Computed values

* Bi5SbSeTe8, 2D form, both in-plane lattice constants changed by -2%: r2SCAN meta-GGA mean distance to the closest neighbouring atom 3.045 Å, thickness excluding van der Waals radii 7.681 Å, shortest Bi–neighbor distance in the first coordination shell 3.027 Å, d_max from Bi to its first coordination shell 3.248 Å
* ordered InP0.5Sb0.5 (P-4m2): DFT (PBE) heat of formation 0.1 eV atom⁻¹
* TiSiC2 (P3m1): DFT (PBEsol) calculated band gap 1.1 eV
* HfTaN2 (P-6m2): MS2 average DOS within approximately ±0.2 eV of the Fermi level 0.322 states/eV per atom
* HfTi3Si4 (Pm), +3% biaxial strain in the (001) plane: DFT-LDA average DOS within approximately ±0.2 eV of the Fermi level 0.328 states/eV per atom
* Sr2PbMoO6 (Fm-3m): DFT (PBE) (remark: doubtful: the gap is so narrow that the bands may be inverted) harmonic average of the effective mass of holes over crystal directions 0.270 m₀
* Cu2AuAg (Pmm2), under biaxial strain of +1% in the (001) plane, other dimensions fixed: DFT (PBEsol) mean distance to the closest neighbouring atom 2.708 Å, shortest Ag–neighbor distance in the first coordination shell 2.719 Å, d_max from Ag to its first coordination shell 2.783 Å
* Os2P2NI (Pc): PW91 (remark: doubtful: it includes the strain energy of another functional's geometry) heat of formation 0.4 eV atom⁻¹
* Al3P2Sb (Imm2): MACE-MPA-0 (machine-learned potential) average volume per atom 23 Å^3/atom
* rutile-type ZrO2 (P42/mnm), -0.75% biaxial strain in the (001) plane: PET-OMat-S+D3(BJ) (machine-learned potential) energy difference ΔE with respect to the unstrained lattice 1.495 meV atom⁻¹, average in-plane stress (tensile positive) -2.501 GPa
* MnPdAgIn (F-43m): MACE-MPA-0 (machine-learned potential) average volume per atom 17 Å^3/atom
* SnVH3 (Cmcm): DFT (PBEsol) average DOS within approximately ±0.2 eV of the Fermi level 0.351 states/eV per atom, spin polarisation near the Fermi level 39.96 %, highest spin moment of any atom 1.799 μ_B
* pyrite IrO2: r2SCAN meta-GGA Hill-averaged shear modulus G_H 157.0 GPa, Young's modulus (Voigt–Reuss–Hill average) 406.0 GPa, elastic stiffness c11 504.8 GPa, elastic stiffness c12 237.4 GPa, elastic stiffness c44 174.8 GPa, Poisson's ratio (Hill) 0.293
* alpha′-NaV2O5, geometry optimized from Pmmn: r2SCAN meta-GGA average volume per atom 12 Å^3/atom; vs experimental value: volume = 12.12 Å³/atom (diffraction)
* 24R-SiC (R3m): DFT (PBEsol) heat of formation -0.3 eV atom⁻¹; vs experimental value: SiC (phase not stated): formation enthalpy = -65.3 kJ/mol (298 K)
* Zn5SSe3Te (Imm2), -1.5% biaxial strain in the (001) plane: DFT (PBEsol) average volume per atom 23 Å^3/atom